Simulation summary

Task: estimate the PBE+D3 result for CaMg2N2 (P-3m1).
Answer: calculated minimum direct band gap 1.919 eV
Experimentally, CaMg2N2 (P-3m1) has a band gap of 3.2 eV (trigonal P-3m1, powder, 300 K, diffuse reflectance).

Task: estimate the GLLB-SC result for HInO2 (Pmn21).
Answer: calculated minimum direct band gap 4.145 eV
Measurements on HInO2 (Pmn21) find an optical gap of 3.7 eV (at an unstated temperature, by diffuse reflectance, on a powder).

Task: estimate the GW (G₀W₀@PBE) result for trigonal GeSi$_{2}$ (P3m1).
Answer: calculated minimum direct band gap 1.770 eV

Q: What does GW (G₀W₀@PBE) give for rhombohedral NaTlO$_{2}$ (R-3m)?
A: The calculated minimum direct band gap is 1.632 eV.

Task: estimate the HSE06@PBE result for InAlN2 (P3m1).
Answer: calculated minimum direct band gap 2.052 eV
Experimentally, Al0.5In0.5N (alloy, wurtzite, P63mc) has an optical gap of 2.56 eV (film, sputtered on sapphire, degenerate n-type 10^20-10^21 cm-3, Burstein-Moss shifted).

Task: estimate the PBE0@PBE result for rhombohedral LaAlO3 (R-3c) (+1% biaxial strain in the (0001) plane).
Answer: calculated minimum direct band gap 6.747 eV
Experimentally, unstrained LaAlO3 (perovskite, R-3c) has a band gap of 5.6 eV.

Q: What does r2SCAN meta-GGA give for HgZnS2 (P3m1)?
A: The calculated minimum direct band gap is 0.860 eV.

Task: estimate the r2SCAN meta-GGA result for rhombohedral BGaP$_{2}$ (R3m).
Answer: calculated minimum direct band gap 1.534 eV